Calculated properties

Calculations on Zn4SSeTe2 (I-42m) with PBEsol yield a formation energy from the elements of -0.5 eV/atom.

Calculations on Y2Sc2Si2N (I4/mmm) with PBEsol yield a ρ(300 K) of 77 μΩ cm.

With PBEsol, we obtain for trigonal RbCdLaF6 (P312) a C33 of 17.69 GPa, a C44 of 9.79 GPa, a VRH Poisson's ratio of 0.325, a vL (polycrystal) of 2.943 km s⁻¹, an aggregate shear-wave velocity VS of 1.499 km s⁻¹ and an elastic Debye temperature θD of 181.0 K.

With rVV10, we obtain for monoclinic Al3InSe8 (Cm) (remark: doubtful: the cell and its end members may not have kept one structure) an energy of mixing ΔE_mix (reference states: InSe2 and AlSe2, both in space group C2/m) of 18.54 meV/atom.

Calculations on tetragonal Al5P3As2 (I-4m2) with PET-OMat-S (machine-learned potential) yield a Hill shear modulus of 43.26 GPa, a Young's modulus (Voigt–Reuss–Hill average) of 109.0 GPa, a C11 of 142.1 GPa, a C12 of 29.50 GPa, a C13 of 55.70 GPa and a C33 of 114.9 GPa.

With r²SCAN, we obtain for tetragonal SrAg2Se2 (I4/mmm) a hole effective mass mh* harmonically averaged over directions of 0.818 m_0.

Calculations on hexagonal Ba2Zn3Si (P-6m2) with r²SCAN+SOC yield a density of states N(E) averaged over approximately EF ± 0.2 eV of 0.491 states/eV per atom.

With r²SCAN, we obtain for rhombohedral SnGeSSe (R3m) a calculated bandgap of 0.4 eV.

Calculations on RbPN2 (Fd-3m) with PBEsol (remark: without LO-TO splitting) yield a highest Γ-point phonon frequency of 1272 cm-1.

Calculations on monoclinic La3Y3InGa2Ge3 (C2) (-3% biaxial strain in the (001) plane) with r²SCAN yield a lowest zone-centre optic mode frequency (negative when imaginary) of 67.98 cm-1.

With PBEsol, we obtain for Zn2SiTe4 (I-42m) a formation energy from the elements of -0.2 eV/atom.

With PBEsol, we obtain for Pb2Be4S3Se3 (P3m1) a calculated bandgap of 0.0 eV.

With optB88-vdW, we obtain for rhombohedral TiBr2 (R3m) a mean atomic volume of 23 Å3/atom.

With HSE06, we obtain for HgCN2 (P21/c) (-1.5% biaxial strain in the (010) plane) a calculated bandgap of 3.1 eV.

Calculations on Ra2SrCaBr8 (C2/m) with HSE06 yield a maximum phonon frequency at Γ (simulation cell) of 149.8 cm-1 and an energy of mixing ΔE_mix (reference states: RaSrBr4 and RaCaBr4, both in space group R-3m) of 1.260 meV/atom.

Calculations on cubic Co4N (Pm-3m) with SevenNet-l3i5 (machine-learned potential) (remark: without LO-TO splitting) yield a highest Γ-point phonon frequency of 459 cm-1.

With MACE-MPA-0 (machine-learned potential), we obtain for Ru3Al5 (Amm2) (remark: without LO-TO splitting) a highest Γ-point phonon frequency of 381 cm-1.

Calculations on monoclinic Pb2SiGe2 (Cm) (on the lattice of Sn2SiGe2) with BEEF-vdW yield a density of states N(E) averaged over approximately EF ± 0.2 eV of 0.152 states/eV per atom.

Calculations on orthorhombic Sn2CAs4 (Aea2) with r²SCAN yield a mean atomic volume of 29 Å3/atom.

With AM05, we obtain for rhombohedral Ta3Mo3Pt2 (R32) a formation energy from the elements of -0.3 eV/atom.

With PET-MAD-S 1.6 (machine-learned potential), we obtain for orthorhombic Hf2ZrTaN4 (Pmm2) a formation energy from the elements of -1.8 eV/atom.

With SOGGA, we obtain for cubic CrMn2Ga (Fm-3m) (remark: doubtful) a mean atomic volume of 11 Å3/atom.

Calculations on tetragonal MgHgZn2Se4 (P-4m2) (-1.5% biaxial strain in the (001) plane) with PBEsol+D3(BJ) yield a strain energy Es of 1.965 meV/atom and an average in-plane normal stress (+ tensile, − compressive) of -0.877 GPa.

Calculations on trigonal GeAlSbSe (P3m1) with BEEF-vdW yield a mean atomic volume of 30 Å3/atom.

With HSE06, we obtain for rhombohedral VZrCN (R-3m) (remark: doubtful: it includes the strain energy of another functional's geometry) a formation energy from the elements of -1.0 eV/atom.

With PBEsol, we obtain for orthorhombic HgInF5 (Cmcm) (remark: doubtful) a hole effective mass mh* harmonically averaged over directions of 2.992 m_0.

Experimentally, unstrained HfSe2 (1T, P-3m1) has a smallest direct gap of 2.02 eV (reflectivity). With TPSSh, we obtain for 1T-HfSe2 (P-3m1) (+1% uniaxial strain along [0001], other dimensions held) a calculated Eg^dir of 2.077 eV.

Calculations on cubic perovskite BaMoO3 (-0.5% uniaxial strain along [001]) with PET-OMat-S (machine-learned potential) yield a mean atomic volume of 14 Å3/atom.

With HSE06, we obtain for cubic MgZn3Se4 (P-43m) a formation energy from the elements of -1.0 eV/atom.

Experimentally, SnTiO3 (R-3) has a highest zone-centre phonon of 706 cm⁻¹ (powder, 300 K, Raman). Calculations on ilmenite SnTiO3 with r²SCAN (remark: without LO-TO splitting) yield a highest Γ-point phonon frequency of 705 cm-1.

Calculations on tetragonal TiRhCu2 (I4/mmm) with MACE-MPA-0 (machine-learned potential) yield a bulk modulus B of 189 GPa.

Calculations on cubic VWNbRu (F-43m) with PBEsol yield a formation energy from the elements of -0.1 eV/atom.